First-principles data

Ba₃Pd₄Tl₄ [Immm] was studied in r2SCAN, where its heat of formation equals -0.54 eV per atom.
Within Boltzmann equation in r2SCAN, Gd3SbO3 [C2/m] is found to have a proportion of κL due to wave-like phonon tunnelling at 300 K (Boltzmann equation, r2SCAN) of 8.71 % and a mean relative phonon linewidth at 300 K (r2SCAN) of 3.1 %.
Within r2SCAN+rVV10, zincblende MgTe is found to have a r2SCAN phonon thermal conductivity in the a direction at 300 K from Boltzmann transport theory of 15.24 W/m-K, a phonon thermal conductivity along b at 300 K from r²SCAN Boltzmann transport calculations of 15.24 W/m-K, a c-axis lattice thermal conductivity at 300 K from the Boltzmann transport equation with r2SCAN of 15.24 W/m-K, a κ-weighted median phonon MFP (r2SCAN, BTE, 300 K) of 122.5 nm, a κL (avg., isotopically pure, 300 K, r2SCAN-BTE) of 16.00 W/m-K and a 4ph scattering rate Γ_4ph normalised by the total rate for heat-carrying modes at 300 K (BTE with r2SCAN force constants) of 18.5 %.
Within Monte Carlo on r2SCAN's valleys, Zn2GeSe4 [I-42m] (bands: r2scan, direction: fastest, kelvin: 300, field: 100, length: 50) is found to have a maximum electron drift velocity of 0.44 10⁷ cm/s, a field E at which electron vd reaches 90% of v_max of 150 kV/cm, an electron velocity roll-off from the peak field Ep to 2E_p of 8 %, an electron drift velocity at 100 kV/cm of 0.37 10⁷ cm/s, an average electron energy at 100 kV/cm of 0.122 eV and a mean electron velocity over the first 50 nm of travel (E = 100 kV/cm) of 0.39 10⁷ cm/s.
β-V₂O₅ was studied in r2SCAN+D4, where its lattice thermal conductivity along the most conductive direction at 300 K (dispersion-corrected r2SCAN) equals 11.1 W/m-K.
Within r2SCAN, MoCr5 [Cmmm] is found to have an intermediate principal plasma energy normalized to the largest of 0.95, a fraction of incident solar radiation absorbed by a flat surface of 45 %, a light transmittance τv of a layer of thickness 200 nm under daylight illumination of 0.00 %, a plasmonic figure of merit −ε′/ε″ at 555 nm of 0.00, a R(555 nm) of 57 % and a 555 nm reflectivity contrast between light polarizations of 3 points.
Within r2SCAN, harmonic, WCo₂B₄ [Immm] is found to have a r2SCAN wavenumber of the lowest Γ-point optical phonon (negative when imaginary) of 152 cm⁻¹, a max. phonon frequency at q = 0 (r2SCAN, without NAC) of 833 cm⁻¹, an ω_min at cell-doubling q-points (r2SCAN, negative if imaginary) of 87 cm⁻¹, a most negative vibrational frequency with the r2SCAN meta-GGA (0 if all frequencies are real) of 0 cm⁻¹, a maximum phonon wavenumber at the r2SCAN level of 840 cm⁻¹ and an average phonon frequency (r2SCAN) of 440 cm⁻¹.
Within r2SCAN+U, Mn₂CrSbO₆ [R3] is found to have a magnetization M of 0.00 μB per atom.
Within r2SCAN+U, La₃MoO₆ [R-3] is found to have a calculated minimum direct band gap of 2.96 eV and a calculated SOC-corrected band gap of 2.95 eV.
Within r2SCAN, Zr₂MoPd [P4/mmm] is found to have a mass density of 8.62 g cm⁻³, a signed distance to the hull of all other phases (positive above) of -6 meV/atom, a cohesive energy of 5.69 eV per atom and a DOS(EF) of 0.61 per eV per atom.
Within Meep, on r2SCAN, Mn₆AlSi [P4/mmm] is found to have an extinction ratio of the wire grid at 365 nm of 32.3 dB and a wire-grid polarizer transmittance at 365 nm of 65 %.
Ti₃SiN₂ [P6₃/mmc] was studied in r2SCAN, where its superconducting gap variation across the Fermi surface (r2SCAN, SOC-corrected where applicable) equals 61 %, its intrinsic London penetration depth equals 77 nm, its coherence length ξ of the defect-free superconductor from r2SCAN, with any correction for spin-orbit interaction equals 103 nm, its r2SCAN λ⟨ω²⟩ with spin-orbit correction where applied equals 922 meV² and its r2SCAN logarithmically averaged phonon energy ħω_log, with the spin-orbit coupling correction if any equals 33.0 meV.
Zn₂VN₃ [Cmc2₁] was studied in G0W0 with the Bethe-Salpeter equation (from r2SCAN) (remark: estimated for the indirect exciton, with the direct one at 2.43 eV), where its calculated optical band gap (G0W0-BSE) equals 2.21 eV. Experimentally, Zn2VN3 (alloy, P63mc) has a band gap of 2.15 eV (film, optical transmittance edge).
VP₂O₆ [C2/c] was studied in r2SCAN+U, where its heat of formation equals -2.44 eV per atom.
Sc₂Te₃ [R-3c] was studied in r2SCAN, where its atomic volume equals 30.5 Å³/atom. In the lab, Sc2Te3 (Fddd) shows a volume of 29.41 Å³/atom (298 K, diffraction).
Within r2SCAN, NbO(AsO4) [P4/nmm] is found to have a magnetization M of 0.00 μB per atom.
an Ag₂HgSiSe₂S₂(100) slab [C2] was studied in r2SCAN (remark: may be polar), where its γ_surf equals 0.77 J/m².
Ga₄SiSb₂Te [I-42m] was studied in Boltzmann equation in r2SCAN+rVV10, where its proportion of κL due to wave-like phonon tunnelling at 300 K (Boltzmann equation, r2SCAN) equals 0.53 %, its ratio of maximum to minimum directional lattice thermal conductivity at 300 K from the Boltzmann transport equation with the r2SCAN functional equals 1.17, its lattice contribution to the thermal conductivity along the least conducting axis at 300 K, calculated by solving the BTE with the r²SCAN functional equals 11.93 W/m-K, its mean ratio of phonon line width to phonon frequency at 300 K (DFT-BTE, r2SCAN) equals 0.63 % and its directionally averaged lattice thermal conductivity κL at 300 K from the r2SCAN phonon BTE equals 13.27 W/m-K.
Li₂SrSiO₄ [P3₁21] was studied in r2SCAN's bands fitted to HSE06's (with spin-orbit coupling), where its energy gap Eg of the band structure used, at the HSE06+SOC level equals 6.47 eV.
Within r2SCAN+rVV10, LiPrAg2P2 [P-3m1] (remark: 4f moments left out) is found to have a magnetization M of 0.00 μB per atom.
Within HSE06, EuBr₂ [Pnnm] is found to have a calculated bandgap energy of 3.41 eV.
MnPt₁₂Sn₃ [P4/mmm] was studied in r2SCAN, where its incompressibility equals 222 GPa.
Ca3Si9B36C [R3m] was studied in r2SCAN, where its maximum electromechanical coupling coefficient k_t² equals 0.0 %, its maximum longitudinal piezoelectric strain coefficient equals 0.0 pC/N, its highest longitudinal piezoelectric stress constant equals 0.01 C/m², its max. clamped-film piezoelectric constant e31,f equals 0.00 C/m², its maximum longitudinal piezoelectric voltage coefficient equals 0.4 mV m/N and its maximum energy harvesting figure of merit e31,f²/ε equals 0.0 GPa.
Within r2SCAN, from the optical spectrum, PrIrSb [Pnma] is found to have a free-carrier plasma frequency ωp of 3.40 eV.